Formula & Space group & Method & Remark & Result & expt. \\
\hline
hexagonal VMoS$_{4}$ (vanadium molybdenum sulfide) & P$\bar{6}$m2, No. 187 & BLYP & - & net spin moment 0.13 μB/atom & - \\
orthorhombic Gd$_{2}$Cu$_{3}$P$_{4}$ (gadolinium copper phosphide) & Ibam, No. 72 & PBE+U & - & a 9.865 Å; b 11.09 Å; c-axis lattice parameter 5.518 Å & - \\
zinc-blende SiGe & F-43m & r²SCAN & without LO-TO splitting & top zone-centre optical mode 417 cm-1 & Si0.5Ge0.5 (diamond-type random alloy, Fd-3m): highest zone-centre phonon 490 cm⁻¹ (film, 300 K, Raman scattering) \\
ThCr2Si2-type LaIr$_{2}$Si$_{2}$ & - & SCAN & - & calculated band-gap energy 0.00 eV & LaIr2Si2 (P4/nmm): band gap 0 eV (a metal, no gap) \\